According to optB88-vdW, P2Se5 (space group P21/c) has a lattice parameter along the a axis of 6.989 Å, a lattice parameter b of 20.360 Å, a length of lattice vector c of 5.742 Å and a β angle of 113.51 deg.
According to revPBE+D3, NiAs-type SnAu has a lattice parameter along the a axis of 4.311 Å and a length of lattice vector c of 5.586 Å. When SnAu (P63/mmc) is measured, a = 4.328, c = 5.523 Å (hexagonal).
At the PBE+D3 level, MgCu2-type Al2Gd shows a lattice parameter along the a axis of 7.803 Å. Experimentally, Al2Gd (Fd-3m) has a = 7.9 Å (powder).
At the OFR2 level, cubic Laves phase ytterbium dialuminide shows a lattice parameter along the a axis of 7.772 Å. Experimentally, YbAl2 (Fd-3m) has a = 7.877 Å (Cu2Mg type).
According to r2SCAN, monoclinic tungsten violet oxide has a lattice parameter along the a axis of 14.055 Å, a lattice parameter b of 3.785 Å, a length of lattice vector c of 17.722 Å and a β angle of 110.66 deg. When it is measured, a = 18.334, b = 3.786, c = 14.044 Å (diffraction structure determination, on the paper's own axes).
According to r2SCAN+rVV10, LiF (lithium fluoride) (space group No. 225) has a lattice parameter along the a axis of 3.974 Å. Experimentally, it has a = 4.027 Å.
At the PBE level, matlockite-type bismuth oxide bromide (remark: it relaxed far from the starting structure) shows a lattice parameter along the a axis of 3.948 Å and a length of lattice vector c of 9.459 Å. In the lab, BiOBr (P4/nmm) shows a = 3.915, c = 8.076 Å (tetragonal).
According to revPBE, KI (space group Fm-3m) has a lattice parameter along the a axis of 7.393 Å. In experiments on KI (Fm-3m), a = 7.07 Å (298 K).
At the r2SCAN+D4 level, Mn2SrAs2 (space group No. 164) shows a lattice parameter along the a axis of 4.305 Å and a length of lattice vector c of 7.308 Å. In experiments on it, a = 4.306, c = 7.315 Å (X-ray diffraction).
According to vdW-DF-cx, GaCoFe2 (space group No. 216) has a lattice parameter along the a axis of 5.653 Å.
At the SCAN level, CdI2-type vanadium dichloride (space group No. 164) shows a lattice parameter along the a axis of 3.572 Å and a length of lattice vector c of 6.004 Å. As measured, it has a = 3.6 Å.
According to PBE0, columbite-type nickel niobate has a lattice parameter along the a axis of 14.062 Å, a lattice parameter b of 5.694 Å and a length of lattice vector c of 5.009 Å. In experiments on NiNb2O6 (Pbcn), a = 14.022, b = 5.675, c = 5.015 Å (diffraction, on the paper's own axes).
At the PBE level, CaB4O7 (space group P21/c) shows a lattice parameter along the a axis of 7.939 Å, a lattice parameter b of 9.933 Å, a length of lattice vector c of 14.564 Å and a β angle of 120.67 deg.
According to PBE+D3, NZP-type RbTi2P3O12 has a lattice parameter along the a axis of 8.366 Å and a length of lattice vector c of 23.770 Å. In experiments on it, a = 8.35, c = 23.43 Å (rhombohedral).
According to LAK, chalcopyrite copper aluminium diselenide has a lattice parameter along the a axis of 5.689 Å and a length of lattice vector c of 11.147 Å. As measured, CuAlSe2 (I-42d) has a = 5.617, c = 10.92 Å (chalcopyrite, 298 K).
According to B3LYP, Ta2NiS5 (tantalum nickel sulfide) (space group No. 63) (remark: it relaxed far from the starting structure) has a lattice parameter along the a axis of 3.489 Å, a lattice parameter b of 21.523 Å and a length of lattice vector c of 15.378 Å. Measurements on it find a = 3.415, b = 12.146, c = 15.097 Å (orthorhombic, earlier experimental structure determination, on the paper's own axes).
At the vdW-DF-cx level, zinc-blende GaAs (space group F-43m) shows a lattice parameter along the a axis of 5.673 Å. When it is measured, a = 5.654 Å (zincblende).
According to MS2, Ruddlesden-Popper Zr2Ba3S7 (space group No. 136) has a lattice parameter along the a axis of 7.121 Å and a length of lattice vector c of 25.337 Å. Measurements on it find a = 7.056, c = 25.371 Å (153 K, diffraction).
At the MS2 level, FeB-type PtY shows a lattice parameter along the a axis of 7.034 Å, a lattice parameter b of 4.473 Å and a length of lattice vector c of 5.542 Å.
According to vdW-DF-cx, hexagonal close-packed thulium has a lattice parameter along the a axis of 3.503 Å and a length of lattice vector c of 5.435 Å. When it is measured, a = 3.538, c = 5.555 Å (hcp).
According to LAK, cooperite (platinum monosulfide) has a lattice parameter along the a axis of 3.557 Å and a length of lattice vector c of 6.146 Å. Experiment gives PtS (P42/mmc) a = 3.47, c = 6.12 Å (cooperite).
At the r2SCANh level, spinel MnFe2O4 (space group Fd-3m) shows a lattice parameter along the a axis of 8.478 Å. As measured, it has a = 8.5 Å.
According to RPBE, LaNiC2 (lanthanum nickel carbide) (space group No. 38) has a lattice parameter along the a axis of 4.031 Å, a lattice parameter b of 4.598 Å and a length of lattice vector c of 6.190 Å. Measurements on it find a = 3.956, b = 4.563, c = 6.204 Å (on the paper's own axes).
At the vdW-DF2 level, dimorphite (tetraarsenic trisulfide) shows a lattice parameter along the a axis of 9.337 Å, a lattice parameter b of 8.717 Å and a length of lattice vector c of 10.617 Å. In the lab, it shows a = 9.12, b = 7.99, c = 10.1 Å (diffraction, on the paper's own axes).
At the rVV10 level, Ba2RbP5O15 (space group No. 7) shows a lattice parameter along the a axis of 8.722 Å, a lattice parameter b of 7.335 Å, a length of lattice vector c of 13.900 Å and a β angle of 128.34 deg.
According to PBE, Cu2Y (space group No. 74) has a lattice parameter along the a axis of 4.296 Å, a lattice parameter b of 6.849 Å and a length of lattice vector c of 7.364 Å. Experiment gives Cu2Y (Imma) a = 4.308, b = 6.891, c = 7.303 Å (diffraction, on the paper's own axes).
At the revPBE+D3 level, rock-salt HfC (space group Fm-3m) shows a lattice parameter along the a axis of 4.611 Å. Experimentally, it has a = 4.64 Å (powder, X-ray diffraction).
According to PBEsol, LaRhO3 (space group Pnma) has a lattice parameter along the a axis of 5.772 Å, a lattice parameter b of 7.828 Å and a length of lattice vector c of 5.425 Å. Experimentally, LaRhO3 (Pnma) has a = 5.7, b = 7.897, c = 5.524 Å (294 K, diffraction, on the paper's own axes).
At the HSE06 level, B2 HfCo (space group Pm-3m) shows a lattice parameter along the a axis of 3.207 Å. As measured, it has a = 3.165 Å (primitive cubic, powder, mechanically alloyed).
According to optB88-vdW, hexagonal sodium antimonide (space group No. 194) has a lattice parameter along the a axis of 5.323 Å and a length of lattice vector c of 9.458 Å. Measurements on it find a = 5.355, c = 9.496 Å (Na3As type).
According to optB88-vdW, paramelaconite (Cu4O3) has a lattice parameter along the a axis of 5.886 Å and a length of lattice vector c of 9.898 Å. When Cu4O3 (I41/amd) is measured, a = 5.837, c = 9.932 Å (paramelaconite).
At the BLYP level, Cu2CsI3 (space group No. 63) (remark: it relaxed far from the starting structure) shows a lattice parameter along the a axis of 11.808 Å, a lattice parameter b of 15.410 Å and a length of lattice vector c of 5.706 Å. As measured, it has a = 10.505, b = 13.147, c = 6.072 Å (diffraction, on the paper's own axes).